Computed values

[WC] Mg3ZnO4 (R-3m): K0 = 160 GPa
[r²SCAN] Rb2SeBr6 (Fm-3m, #225): K0 = 14 GPa
[PBE+D3(BJ)] NbSSe (P63mc, #186): K0 = 53 GPa
[r²SCAN+D3(BJ)] ordered HgS0.5Se0.5 (P-4m2, #115): K0 = 57 GPa
[GGA-PBE] ScYN2 (P3m1, #156): K0 = 130 GPa
[SevenNet-l3i5 (machine-learned potential)] Ta4CN3 (Pm-3m, #221): K0 = 345 GPa
[PET-OMat-S (machine-learned potential)] TaTiC (P3m1, #156): K0 = 184 GPa
[PW91] ordered GeS0.5Se0.5 (P4/mmm, #123): K0 = 59 GPa
[PET-MAD-S 1.6+D3(BJ) (machine-learned potential)] antimony(III) telluride (Pnma, #62): K0 = 21 GPa [experimental value: Sb2Te3 (R-3m): bulk modulus = 40 GPa (equation of state with B' = 4.0)]
[MACE-MPA-0 (machine-learned potential)] bcc tantalum, at p = 2 GPa: K0 = 218 GPa [experimental value: Ta (Im-3m) at ambient pressure: bulk modulus = 200 GPa (300 K)]
[EAM (force field)] ZrTa (R-3m, #166): K0 = 111 GPa
[MACE-MPA-0+D3(BJ) (machine-learned potential)] InAlO3 (R-3, #148): K0 = 197 GPa